Calculated properties

When tetragonal trinickel phosphide is calculated with revPBE+D3, the net magnetization is 0.00 μB per atom. We ran HSE06, corrected for spin-orbit coupling on filled skutterudite LaOs4Sb12 and found that its ΔEf is -0.30 eV atom⁻¹. When xenotime-type lutetium phosphate is calculated with B3LYP, the rigidity modulus μ of the isotropic aggregate is 71.7 GPa, the aggregate Young's modulus is 185 GPa, the ν_iso is 0.291, the elastic stiffness constant C11 is 270 GPa, the elastic stiffness constant C12 is 28.1 GPa and the elastic stiffness constant C13 is 100 GPa. In experiments on it, the shear modulus is 73.3 GPa (Hill average of elastic constants measured by Brillouin scattering), the Young's modulus is 192.1 GPa (Hill average of elastic constants measured by Brillouin scattering), the Poisson's ratio is 0.31 (Hill average of elastic constants measured by Brillouin scattering), the C11 is 320 GPa (Brillouin scattering), the C12 is 36 GPa (Brillouin scattering) and the C13 is 115 GPa (Brillouin scattering). We ran r2SCAN+rVV10 on La4FeSb2S10 [Pbcm] and found that its ΔEf is -1.67 eV atom⁻¹.